First-principles data

Sc2V2O7 (C2/m), spins ferromagnetic by DFT-HSE06 → max. atomic spin moment m_s 1.100 μ_B
Ba2MnB2O6 (C2/m), FM ordering by DFT-PBEsol → max. atomic spin moment m_s 4.114 μ_B
La2NiZrO6 (R-3), with the lattice vectors of La2NiTiO6 by DFT-HSE06 → max. atomic spin moment m_s 1.718 μ_B
Rb3NiO2 (P42/mnm), uniaxial [110] strain of +2.25% by r²SCAN-L → max. atomic spin moment m_s 0.794 μ_B
BaTaCoO6 (P312), 120-degree spiral spin configuration by optB86b-vdW → max. atomic spin moment m_s 1.186 μ_B, E − E(parallel-spin start) 62.21 meV per Co atom
C4H14Cl2CoN2O6 (P21/c) by DFT-PBEsol → max. atomic spin moment m_s 2.531 μ_B
K2CuC2O6 (Fdd2), external pressure of 9 GPa by HLE16 → max. atomic spin moment m_s 0.474 μ_B
Pu2SOF2 (P-4m2), P-4m2 order with 33% unlike pairs by HSE12 → max. atomic spin moment m_s 4.577 μ_B
NdY2O4Cl (P4/mmm) by BEEF-vdW → max. atomic spin moment m_s 2.856 μ_B
Y2CoMoO6 (R-3) by r²SCAN-L (remark: not the ground state) → max. atomic spin moment m_s 1.342 μ_B
La4Ni3PtO10 (P-1), under biaxial strain of -3% in the (001) plane, other dimensions fixed by DFT-r2SCAN → max. atomic spin moment m_s 1.607 μ_B, total energy per atom referenced to zero strain 26.99 meV/atom, mean biaxial stress (tension positive) -12.12 GPa
CdMnSe2 (Cm), under biaxial strain of +1.6% in the (001) plane, other dimensions fixed by PBE0 → max. atomic spin moment m_s 4.488 μ_B
VPt2S6 (R-3), AFM stacking of FM (0001) layers by DFT-HSE06 (remark: doubtful: the run may have ended in a false, metastable or unconverged electronic or spin state) → max. atomic spin moment m_s 1.708 μ_B
VHf3S7Se (P3m1) by DFT-HSE06 → max. atomic spin moment m_s 1.228 μ_B
La2Mn2O5 (Pbam), [001], [010] shear strain component = +4.5% by vdW-DF2 → max. atomic spin moment m_s 3.355 μ_B
RuAgF6 (R-3), +2.4% strain along the [0001] axis, no transverse cell relaxation by SCAN (remark: doubtful: the run may have ended in a false, metastable or unconverged electronic or spin state) → max. atomic spin moment m_s 0.372 μ_B
C10H12Br2CuN4O2 (P-1), at 2 GPa by r²SCAN+D3(BJ)-ATM → max. atomic spin moment m_s 0.555 μ_B
SrPbLa2CoTe2O12 (R3) by DFT-HSE06 (remark: doubtful: two programs disagree under PBEsol) → max. atomic spin moment m_s 2.709 μ_B
TiNb3S4Se4 (P3m1), external pressure of 4.5 GPa by HISS → max. atomic spin moment m_s 0.628 μ_B
TlCrIO6 (C2), ++− spin pattern by Hartree-Fock → max. atomic spin moment m_s 2.179 μ_B
SrV10O15 (Cmce), uniaxial [010] strain of +3% by DFT-r2SCAN (remark: doubtful) → max. atomic spin moment m_s 1.743 μ_B, σ_uniaxial (tensile > 0) 5.169 GPa
MnPS3 (C2/m) by r²SCAN+rVV10 → max. atomic spin moment m_s 4.375 μ_B; vs experiment: ordered moment = 4.43 μB (monoclinic layered, antiferromagnetic, for Mn, neutron powder diffraction)
Pd5Ni (P-62m) by DFT-r2SCAN → max. atomic spin moment m_s 1.183 μ_B
UCuSb (P63/mmc) by PBEsol+SOC → max. atomic spin moment m_s 2.006 μ_B, magnitude of the largest atomic orbital magnetic moment 0.968 μ_B
O'3-NaNiO2 (C2/m), under biaxial strain of +1.5% in the (001) plane, other dimensions fixed by r²SCAN+rVV10 → max. atomic spin moment m_s 0.863 μ_B; vs experiment: unstrained NaNiO2 (monoclinic Jahn-Teller distorted layered structure, C2/m): ordered moment = 1 μB (powder, for Ni, neutron diffraction)
KLuFeCl6 (P312) by TPSS → max. atomic spin moment m_s 3.537 μ_B
VTe2 (P-6m2), FM ordering by r²SCAN+rVV10 → max. atomic spin moment m_s 1.232 μ_B
RbMnSb (P4/nmm) by vdW-DF-C09 → max. atomic spin moment m_s 4.035 μ_B; vs experiment: ordered moment = 4.22 μB (for Mn, at 9.9 K, by neutron diffraction)
Rh5Co (P2/m), 120-degree spiral spin configuration by DFT-PBEsol → max. atomic spin moment m_s 1.507 μ_B, E − E(parallel-spin start) 6.513 meV per Co atom
BiVSe4 (C2/m), with the lattice vectors of BiTaSe4 by HSE06+D3(BJ) → max. atomic spin moment m_s 1.708 μ_B
W2Fe3Si (P63/mmc), 120-degree spin ordering by DFT (LDA) → max. atomic spin moment m_s 0.666 μ_B, energy difference E − E(ferromagnetic start) 47.42 meV per Fe atom
Ca3NiMnO6 (R-3c), -3.6% biaxial strain in the (11-20) plane, other dimensions held by LAK (remark: not the ground state) → max. atomic spin moment m_s 2.707 μ_B; vs experiment: unstrained Ca3NiMnO6 (R-3c): ordered moment = 2.2 μB (for Mn, neutron powder diffraction)